We ran DFT (PBEsol) on TaMoCN (space group P-3m1, no. 164) and found that its density of states within about 0.4 eV of the Fermi level is 0.285 states/eV per atom.
When pyrite-type PdN2 (space group Pa-3, no. 205) is calculated with HISS, the calculated widest gap near the Fermi level is 1.893 eV and the calculated gap between filled and empty levels is 1.893 eV.
When the (110) surface of MgZr4Zn (space group P4/mmm, no. 123) (t_film = 6.6 Å) is calculated with DFT (LDA) (remark: doubtful: it includes the strain energy of another functional's geometry), the surface energy is 1.9 J/m².
When CaMnRhP2 (space group I-4m2, no. 119) is calculated with DFT (PBEsol), the bulk modulus is 119 GPa.
We ran DFT (r2SCAN) on a neutral Ti-on-Hf antisite in HfTiN (space group P3m1) (27-atom cell) and found that its density of states within about 0.4 eV of the Fermi level is 0.704 states/eV per atom.
When the (110) surface of gamma-FeSi2 (t_film = 5.7 Å) is calculated with DFT (LDA), the surface energy is 2.0 J/m².
We ran MACE-MPA-0 (machine-learned potential) on inverse trirutile Cr2WO6 (remark: not the ground state) and found that its volume is 11 Å³ per atom. In the lab, Cr2WO6 (P42/mnm) shows a volume of 10.28 Å³/atom (diffraction).
When a neutral Va_Pt center (site 2 of 3) in Pt5Cu3 (space group R-3m, no. 166) (32-atom simulation cell, Cu-rich chemical potentials) is calculated with PET-MAD-S 1.6 (machine-learned potential), the formation energy is 1.4 eV.